We ran DFT-r2SCAN on Ag2Au2BaCa in No. 12 and found that its atomic volume is 25.7 A^3/atom.
We ran HSEsol on Sr3N2 in C2/m and found that its atomic volume is 20.5 A^3/atom.
Experiment gives HfO2 (P21/c) a volume of 11.53 Å³/atom (diffraction). When HfO2 (hafnium(IV) oxide) in No. 12 is calculated with TPSSh, the atomic volume is 14.5 A^3/atom.
We ran PET-OMat-S (machine-learned potential) on AlCr2Mn3 in No. 123 (at 10 GPa) and found that its atomic volume is 11.0 A^3/atom.
When N3TiZr2 in No. 194 is calculated with DFT-r2SCAN, the atomic volume is 13.3 A^3/atom.
When CdPbSSe in No. 160 is calculated with DFT (LDA), the atomic volume is 23.0 A^3/atom.
We ran MACE-MPA-0 (machine-learned potential) on Cd2HfO6Sn in No. 146 (-1.5% biaxial strain in the (0001) plane) and found that its atomic volume is 12.7 A^3/atom.
When Pt2S2Se4Zr in No. 156 is calculated with r2SCAN+rVV10, the atomic volume is 21.7 A^3/atom.
When CdMg2O4Zn in No. 121 is calculated with DFT-HSE06, the atomic volume is 12.8 A^3/atom.
When BrClILi3 in No. 9 is calculated with PET-OMAD-S (machine-learned potential), the atomic volume is 25.0 A^3/atom.
In experiments on ReO3 (Pm-3m), the volume is 13.02 Å³/atom (diffraction). When cubic rhenium(VI) oxide is calculated with SOGGA, the atomic volume is 13.3 A^3/atom.
When Ag4PdPtY6 in No. 139 is calculated with DFT-PBEsol, the atomic volume is 22.2 A^3/atom.
We ran DFT-r2SCAN on Ag2Li2SSe in No. 6 and found that its atomic volume is 18.9 A^3/atom.
When TaZr2Ge6 in C222 is calculated with PET-OMat-S (machine-learned potential), the atomic volume is 17.7 A^3/atom.
When GaInO7Zn4 in No. 194 (-1.2% biaxial strain in the (0001) plane) is calculated with DFT-PBEsol, the atomic volume is 11.6 A^3/atom.
We ran DFT-r2SCAN on CdNZr3 in No. 47 and found that its atomic volume is 18.7 A^3/atom.
Measurements on GeS2 (I-42d) find a volume of 22.88 Å³/atom (diffraction). We ran DFT (LDA) on GeS2 (germanium disulphide) in No. 58 and found that its atomic volume is 19.7 A^3/atom.
We ran DFT-r2SCAN on CaO2 (calcium dioxide) in No. 33 and found that its atomic volume is 12.4 A^3/atom.
We ran DFT-r2SCAN on CHf2 in No. 162 and found that its atomic volume is 16.2 A^3/atom.
We ran DFT-r2SCAN on MgGeN2 (magnesium germanium nitride) in No. 156 (-2% uniaxial strain along [0001]) and found that its atomic volume is 11.8 A^3/atom.
We ran PET-MAD-S 1.6 (machine-learned potential) on MoNbSi in No. 46 and found that its atomic volume is 15.3 A^3/atom.
When AuGeP in No. 160 is calculated with DFT-PBEsol, the atomic volume is 21.3 A^3/atom.
When Ag4HfMg in No. 65 is calculated with DFT-HSE06, the atomic volume is 18.2 A^3/atom.
When AlAs2In3P2 in No. 5 is calculated with r2SCAN+SOC, the atomic volume is 25.5 A^3/atom.